Simulation summary

rock-salt CdO (under 8 GPa pressure) was studied in DFT-r2SCAN (remark: doubtful: the gap is so narrow that the bands may be crossed or inverted), where its theoretical bandgap equals 0.14 eV. Measurements on CdO (Fm-3m) find an optical gap of 2.29 eV (polycrystal, direct, Burstein-shifted, electron concentration 0.9 to 1.6e20 cm-3, photocurrent quantum yield spectra). Within WC, TiO₂ (P4₂/nmc, #137) (using the ZrO₂ cell parameters) is found to have a theoretical bandgap of 1.67 eV. Experiment gives unstrained TiO2 (anatase, I41/amd) a band gap of 3.23 eV. Within DFT-PBE, BaSnS3 (R3m) (remark: doubtful: the gap is so narrow that the bands may be crossed or inverted) is found to have a theoretical bandgap of 0.10 eV. Within GW (G0W0 from PBEsol), rutile HfO2 (P42/mnm) is found to have a theoretical bandgap of 5.57 eV. Measurements on HfO2 (phase not stated) find a band gap of 5.8 eV. Within DFT-PBE, Ti3HfCN3 (Amm2) (+0.75% biaxial strain in the (100) plane) is found to have a theoretical bandgap of 0.00 eV. In4PAs3 (P-43m) (+1.6% uniaxial strain along [111]) was studied in DFT-r2SCAN, where its theoretical bandgap equals 0.21 eV. Within SCAN, Sc₂In₃AlN₆ (Pm, #6) is found to have a theoretical bandgap of 2.13 eV. InGaAlP₃ (P3m1, #156) was studied in GW (G0W0 from LDA), where its theoretical bandgap equals 1.82 eV. CsVBr₃ (P6₃/mmc, #194) was studied in DFT (LDA) (remark: not the ground state), where its theoretical bandgap equals 0.00 eV. Within HSEsol, Ba₃HfTi₂O₉ (P4mm, #99) is found to have a theoretical bandgap of 3.04 eV. BaSrZr₂O₆ (Imm2, #44) was studied in mBJ, where its theoretical bandgap equals 4.50 eV. Within DFT-PBE, TaSi₃C₂Ge₂ (P3m1, #156) is found to have a theoretical bandgap of 0.00 eV. Rb₂Sn₂O₅ (P4/mmm, #123) (uniaxially strained by +2.4% along [100], zero transverse strain) was studied in DFT-PBEsol, where its theoretical bandgap equals 0.00 eV. Within PBE0@PBE, Ca₃H₂I₄ (I4/mmm, #139) is found to have a theoretical bandgap of 4.44 eV. CuCd₂GaS₄ (I4̄2m, #121) ((100) biaxial strain, ε = -2.4%) was studied in DFT-HSE06, where its theoretical bandgap equals 1.82 eV. Within DFT-PBEsol, a sheet of ZrPtS4 is found to have a theoretical bandgap of 0.78 eV. A 2D sheet of Hf₂Zr₂Se₃S₅ was studied in DFT-HSE06, where its theoretical bandgap equals 1.53 eV. Cd₃STe₂ (Cm, #8) ((001) biaxial strain, ε = -2.4%) was studied in HSE06@PBE, where its theoretical bandgap equals 0.88 eV. Within optB86b-vdW, NbWSSe₃ (P3m1, #156) ((0001) biaxial strain, ε = +3%) is found to have a theoretical bandgap of 0.00 eV. Within DFT-PBEsol, Sc₂InGa₂N₅ (R3m, #160) is found to have a theoretical bandgap of 1.50 eV. InAlO3 (P63/mmc) (+1% uniaxial strain along [0001], other dimensions held) was studied in DFT-r2SCAN, where its theoretical bandgap equals 2.93 eV. MgSc2Ga2 (P4/mbm) was studied in AM05, where its theoretical bandgap equals 0.00 eV. Within GW (G0W0 from LDA), WS2 (P63/mmc) is found to have a theoretical bandgap of 1.35 eV. Measurements on it find a band gap of 1.4 eV (2H, bulk, indirect). Within r2SCAN+rVV10, NbRuSi (F-43m) is found to have a theoretical bandgap of 0.00 eV. As measured, NbRuSi (TiFeSi type, oI36, Ima2) has a band gap of 0 eV (a metal, no gap). Within DFT-PBEsol, AuSn₂Sb₂ (P3̄m1, #164) (under 2 GPa pressure) is found to have a theoretical bandgap of 0.00 eV. Within DFT-PBE, MgZn2-type W₂Ni₃Si (uniaxially strained by -1.5% along [0001], zero transverse strain) is found to have a theoretical bandgap of 0.00 eV. M'-YTaO4 (P2/c) (-2.4% biaxial strain in the (001) plane) was studied in DFT-PBEsol, where its theoretical bandgap equals 4.01 eV. Measurements on YTaO4 (P2/c) find an optical gap of 5.1 eV (at an unstated temperature, from absorption and luminescence, on a powder). TaMo (Cmmm, #65) ((001) biaxial strain, ε = +1.6%) was studied in DFT-r2SCAN, where its theoretical bandgap equals 0.00 eV. Within DFT (LDA), MgGeO₂ (C2/m, #12) (remark: doubtful: it relaxed to a cell whose proportions differ from the given one's by over 8%) is found to have a theoretical bandgap of 2.06 eV. Within PBEsol0, In₂AlN₃ (I4̄m2, #119) is found to have a theoretical bandgap of 2.05 eV. Within rev-vdW-DF2, orthorhombic SnSe (Pnma, #62) (shear strain of +2.25% between the [001] and [100] directions) is found to have a theoretical bandgap of 0.52 eV. When unstrained SnSe (orthorhombic (GeS-type, Pnma)) is measured, the band gap is 0.89 eV (single crystal, 300 K, optical absorption). Within DFT-PBE, CdCo2O3 (C2/m) (-1% biaxial strain in the (001) plane) is found to have a theoretical bandgap of 0.00 eV.